Q: What does HSE06 give for Cl₆K₂RbSc in R3̄, no. 148 (+0.5% uniaxial strain along [11-20])?
A: The theoretical band gap is 5.9 eV.

Task: estimate the HSE06 result for Si4Ge3Sn in Pm.
Answer: theoretical band gap 0.4 eV

Task: estimate the BEEF-vdW result for AuBa₆Bi₃Cu₂ in Immm, no. 71.
Answer: theoretical band gap 0.3 eV

Q: What does HSE06 give for Ag2ZnSiS4 in Pc (-2% uniaxial strain along [001])?
A: The theoretical band gap is 2.9 eV.
Measurements on unstrained Ag2ZnSiS4 (Pc) find an optical gap of 3.28 eV (at an unstated temperature, by diffuse reflectance spectroscopy).

Task: estimate the r²SCAN+D3(BJ)-ATM result for SrZnOTe in P63mc (+1.5% biaxial strain in the (10-10) plane, other dimensions held).
Answer: theoretical band gap 2.3 eV

Q: What does HSE06 give for Hf₃S₈Ti in C2/m, no. 12?
A: The theoretical band gap is 0.9 eV.

Q: What does PBEsol give for AsIn₅N₂P₂ in R3m, no. 160?
A: The theoretical band gap is 0.0 eV.

Q: What does r²SCAN+rVV10 give for F₆FeTa in Fm3̄m, no. 225 (-2% uniaxial strain along [001])?
A: The theoretical band gap is 0.0 eV.

Task: estimate the PBEsol result for Sc6Zn2HgAl3 in Cmmm.
Answer: theoretical band gap 0.0 eV

Q: What does PBEsol give for IrMo₂Rh in I4/mmm, no. 139?
A: The theoretical band gap is 0.0 eV.

Q: What does vdW-DF3-opt2 give for L12 Rh₃Zr in Pm3̄m, no. 221?
A: The theoretical band gap is 0.0 eV.

Q: What does PBEsol+SOC give for ThSi2-type barium digermanide?
A: The theoretical band gap is 0.0 eV.
Experimentally, BaGe2 (orthorhombic, Pnma) has a band gap of 1.0 eV.

Task: estimate the SCAN result for AgMgPtZn in F4̄3m, no. 216.
Answer: theoretical band gap 0.0 eV

Task: estimate the HSE06 result for CGa₃GeN₃ in Pm, no. 6 (at 4.5 GPa).
Answer: theoretical band gap 3.4 eV

Q: What does PBEsol give for CdMg₃O₄ in P6̄m2, no. 187?
A: The theoretical band gap is 1.6 eV.

Q: What does vdW-DF-cx give for Ba2CuO2F in R-3m (+2% biaxial strain in the (0001) plane, other dimensions held)?
A: The theoretical band gap is 2.2 eV.

Q: What does HSE06 give for AsAuO₄ in C2/c, no. 15?
A: The theoretical band gap is 3.7 eV.

Task: estimate the HSE06 result for zinc metatitanate in P1̄, no. 2 (-1% biaxial strain in the (001) plane).
Answer: theoretical band gap 5.0 eV
Experiment gives unstrained ZnTiO3 (R-3) a band gap of 3.06 eV.

Q: What does HSE06 give for CuGa₂PSe₂ in I4̄m2, no. 119?
A: The theoretical band gap is 1.3 eV.

Task: estimate the HSE06 result for lanthanum indium oxide in P6₃/mmc, no. 194 (at 8 GPa).
Answer: theoretical band gap 3.9 eV

Task: estimate the PBEsol+D3 result for Al₂As₃B in P3m1, no. 156 (+3% biaxial strain in the (0001) plane).
Answer: theoretical band gap 0.3 eV

Q: What does SCAN+rVV10 give for NOSe₂ in P1̄, no. 2 (at 1 GPa)?
A: The theoretical band gap is 0.9 eV.

Q: What does HSE06 give for Hf₃P₄ScTi₄ in I4mm, no. 107?
A: The theoretical band gap is 0.0 eV.

Task: estimate the PBEsol result for rhombohedral BiAlO3 in R3c (+2.4% biaxial strain in the (11-20) plane, other dimensions held).
Answer: theoretical band gap 2.8 eV